Computed values

Compound & Symmetry & System & Functional & Remark & Result & experiment \\
\hline
YInN$_{2}$ & P3m1 & - & PW91 & doubtful & reciprocal of the direction-averaged inverse hole effective mass 0.461 mₑ & - \\
Ga & I-43d & +0.5% biaxial strain in the (111) plane & PET-OMAD-S (machine-learned potential) & - & atomic volume 17.7 Å3/atom & unstrained Ga (Cmcm): volume 18.63 Å³/atom (220 K, diffraction) \\
HfZrN$_{2}$ & P$\bar{6}$m2 & +0.5% strain applied along the [1$\bar{1}$00] axis & PBE & doubtful & Fermi velocity averaged over the Fermi surface 4.597 10⁵ m/s & - \\
Cs$_{3}$Na$_{2}$Br$_{5}$ & I4/mmm & - & PBE & - & frequency of the lowest Γ-point optical mode (negative values denote imaginary frequencies) -71.39 1/cm; average ε$_{∞}$ 2.603 & - \\
Ba2TiSnO6 & Fm-3m & - & PBE & - & heat of formation -2.67 eV per atom & - \\
wurtzite cadmium telluride & P6$_{3}$mc & - & r2SCAN & without LO-TO splitting & ω$_{max}$(Γ) 143 1/cm & CdTe (F-43m): highest zone-centre phonon 141 cm⁻¹ (Raman scattering) \\
PbSnTi$_{2}$O$_{6}$ & P4/mmm & at the lattice parameters of PbSnZr$_{2}$O$_{6}$ & PBEsol & - & mean nearest-neighbor separation 2.233 Å; average nearest-neighbor distance at the 6-coordinate Ti site 2.068 Å & - \\
Li$_{3}$Co$_{2}$VO$_{6}$ & C2/m & -2% strain applied along the [010] axis & SevenNet-l3i5 (machine-learned potential) & - & atomic volume 8.7 Å3/atom & - \\
WSeTe & - & freestanding sheet, strained +2.4% along both in-plane axes & SevenNet-l3i5 (machine-learned potential) & - & frequency of the lowest Γ-point optical mode (negative values denote imaginary frequencies) 95.22 1/cm & - \\
Al$_{2}$AsSb & R3m & (0001) biaxial strain, ε = -0.5% & PBEsol & - & calculated smallest valence-to-conduction band gap at the same k-point 0.434 eV & - \\
KFeSe2 & C2/c & +2% biaxial strain in the (001) plane & PBEsol+U & - & maximum local spin moment 3.618 μB & unstrained KFeSe2 (C2/c): ordered moment 3 μB (for Fe, moment perpendicular to chain) \\
wurtzite cadmium selenide & - & -1.5% strain applied along the [11$\bar{2}$0] axis & MACE-MPA-0+D3(BJ) (machine-learned potential) & - & frequency of the lowest Γ-point optical mode (negative values denote imaginary frequencies) 28.78 1/cm & - \\